Ba5SrTi4O14 (Amm2), +1% uniaxial strain along [001] by HSE06 => computed band gap 3.38 eV
GaBN$_{2}$ (P3m1), (0001) biaxial strain, ε = -1% by LDA => volume 8.3 Å³ per atom
Sn$_{7}$Se$_{6}$Te (C2/m), same cell size and shape as Ge$_{7}$Se$_{6}$Te by PBEsol => density of states within about 0.4 eV of the Fermi energy 0.167 states/eV per atom
Ca3SnF2 (Cmcm), at 0.5 GPa by r2SCAN (remark: doubtful) => m$_{h}$* (harmonic average over directions) 0.565 m0
MnRhCoGe (F$\bar{4}$3m) by PBEsol+SOC => density of states within about 0.2 eV of the Fermi energy 0.298 states/eV per atom, largest local magnetic moment (spin contribution) 3.324 Bohr magnetons, max. abs. orbital moment on a single atom 0.037 Bohr magnetons
Au$_{2}$CuBi (P4/mmm) by HSE06 => computed band gap 0.00 eV
Mg$_{2}$Sc$_{6}$O (Fm$\bar{3}$m), (001) biaxial strain, ε$_{∥}$ = -3.6%, ε$_{⊥}$ = 0 by r²SCAN+D3(BJ)-ATM => density of states within about 0.2 eV of the Fermi energy 0.908 states/eV per atom, strain energy E$_{s}$ 27.77 meV/atom, average in-plane stress (tensile positive) -6.549 GPa
Ag$_{8}$Tl (I4/mmm) by PET-MAD-S 1.6 (machine-learned potential) => formation enthalpy 0.05 eV atom⁻¹
Co$_{5}$Ni$_{3}$Pt$_{2}$ (Amm2), applied [010]–[001] shear of +4.5% by r2SCAN => density of states within about 0.2 eV of the Fermi energy 0.857 states/eV per atom, spin polarization near the Fermi level -67.27 %, largest local magnetic moment (spin contribution) 2.105 Bohr magnetons, strain energy E$_{s}$ 5.395 meV/atom, τ$_{shear}$ 3.442 GPa
GaAl$_{3}$SbPAs$_{2}$ (Amm2) by r²SCAN+D3(BJ) => volume 23.4 Å³ per atom
Zr$_{2}$TiGe$_{6}$ (C222) by PBEsol => bulk elastic modulus 125 GPa
Cd6S5Se (R3m), at 2 GPa by mBJ => computed band gap 2.22 eV
spinel Mg$_{2}$GeO$_{4}$, under an applied pressure of 2.5 GPa by r²SCAN+D3(BJ) => volume 9.8 Å³ per atom [lab value: Mg2GeO4 (Fd-3m) at ambient pressure: volume 10.01 Å³/atom (diffraction)]
HfTaGe (I4/mmm) by HSE12s => computed band gap 0.00 eV
wurtz-kesterite Li$_{2}$ZnSnS$_{4}$ by r²SCAN+rVV10 => formation enthalpy -1.10 eV atom⁻¹
WMo$_{2}$Ru$_{3}$ (P$\bar{6}$m2) by r2SCAN => formation enthalpy 0.11 eV atom⁻¹
Pt$_{4}$PdCo$_{7}$ (P$\bar{1}$) by r2SCAN => net magnetization 1.28 μB per atom
CaSiF6 (R-3, #148) by PET-MAD-S 1.6 (machine-learned potential) => formation enthalpy -3.78 eV atom⁻¹ [lab value: CaSiF6 (tetragonal): formation enthalpy -2824 kJ/mol, or -3.659 eV/atom (298.15 K)]
MgBeGe$_{2}$P$_{4}$ (I$\bar{4}$) by HSE06 => volume 19.6 Å³ per atom
MoPt4 (I4/m), -1.2% biaxial strain in the (001) plane by r2SCAN => strain perpendicular to the (001) plane 1.343 %
PbBaO2 (P4/mmm, #123), at the lattice parameters of BaCaO2 by r2SCAN => nearest-neighbor distance averaged over all atoms 2.616 Å, mean distance d$_{avg}$ of the 6 nearest atoms from the Pb site 2.623 Å
CaSn$_{2}$S$_{3}$ (I4/mmm) by LDA => volume 22.6 Å³ per atom
Pb$_{2}$Zn$_{3}$SeTe$_{4}$ (I4mm) by r2SCAN => density of states within about 0.2 eV of the Fermi energy 0.274 states/eV per atom
K$_{2}$CdGeO$_{4}$ (I$\bar{4}$) by PBEsol => a-axis lattice constant 5.888 Å, cell parameter along the c axis 7.674 Å, ρ 4.085 g/cc, nearest-neighbor distance averaged over all atoms 2.060 Å
NaBa$_{2}$Fe$_{2}$N$_{3}$ (C2/c) by MACE-MPA-0 (machine-learned potential) => G$_{Hill}$ 22.30 GPa, Young's modulus E in the Hill approximation 58.38 GPa, Poisson's ratio from the Hill-averaged bulk and shear moduli 0.309, longitudinal sound speed in the polycrystalline material 3.966 km s⁻¹, polycrystalline transverse sound velocity 2.084 km s⁻¹, Debye temperature from elastic constants 263.6 K
CsNpCuS3 (Cmcm), +2% uniaxial strain along [010] by HSE06 => net magnetization 0.50 μB per atom
CaZnCdTeO6 (R3) by SCAN (remark: doubtful: it includes the strain energy of another functional's geometry) => formation enthalpy -1.80 eV atom⁻¹
CuAs$_{2}$O$_{6}$ (P$\bar{1}$) by WC => largest local magnetic moment (spin contribution) 0.560 Bohr magnetons
MnBeSe$_{2}$ (I$\bar{4}$2d) by CAM-B3LYP (remark: not the ground state) => largest local magnetic moment (spin contribution) 4.494 Bohr magnetons
NbAlF$_{3}$ (Pm$\bar{3}$m) by PET-MAD-S 1.6 (machine-learned potential) => formation enthalpy -1.68 eV atom⁻¹
MnPtPd$_{2}$ (P4/mmm) by PBEsol+SOC => density of states within about 0.2 eV of the Fermi energy 0.982 states/eV per atom, largest local magnetic moment (spin contribution) 3.690 Bohr magnetons, max. abs. orbital moment on a single atom 0.043 Bohr magnetons
CuGaP$_{2}$Se$_{6}$ (P$\bar{3}$1c) by HSE06+D3 => ρ 4.875 g/cc, nearest-neighbor distance averaged over all atoms 2.279 Å, a-axis lattice constant 6.242 Å, cell parameter along the c axis 13.51 Å, mean distance d$_{avg}$ of the 6 nearest atoms from the Cu site 2.693 Å